With SevenNet-l3i5 (machine-learned potential), we obtain for cesium indium iodide (CsInI3) [No. 148] a wavenumber of the lowest-lying optical phonon at the Brillouin zone centre (negative if imaginary) of 17.75 cm⁻¹.
With MS-PBEl, we obtain for the Ta-W compound TaW7 [No. 123] a heat of formation of -0.06 eV/atom.
Calculations on the Zr-Sn compound ZrSn2 [No. 181] with vdW-DF2 (remark: doubtful: it includes the strain energy of another functional's geometry) yield a heat of formation of 0.00 eV/atom.
Measurements on Y2TeO6 (P212121) find a volume of 13.08 Å³/atom (293 K, diffraction). With revTPSS, we obtain for Y2TeO6 [No. 121] an atomic volume of 14.5 Å^3/atom.